Computed values

Compound  Symmetry  System  Method  Remark  Result  measured
crednerite CuMnO$_2$  -  -  hybrid DFT (HSE06)  not the ground state  max. atomic spin moment m$_s$ 3.355 Bohr magnetons  ordered moment 3.03 μB (for Mn, roughly, at 4 K, by neutron diffraction, on a powder)
YAu  Pm-3m  on the lattice of YCu  PET-OMat-S (machine-learned potential)  without LO-TO splitting  ω$_{max}$(Γ) 134 1/cm  -
wurtzite CdTe  P63mc  +1.6% biaxial strain in the (0001) plane  DFT-PBE  -  atomic volume 37 Å³ per atom  unstrained CdTe (F-43m): volume 34.01 Å³/atom (diffraction)
tetragonal Pb$_2$TiSnO$_6$  P4/mmm, No. 123  -  DFT-PBEsol  without LO-TO splitting  ω$_{max}$(Γ) 741 1/cm  -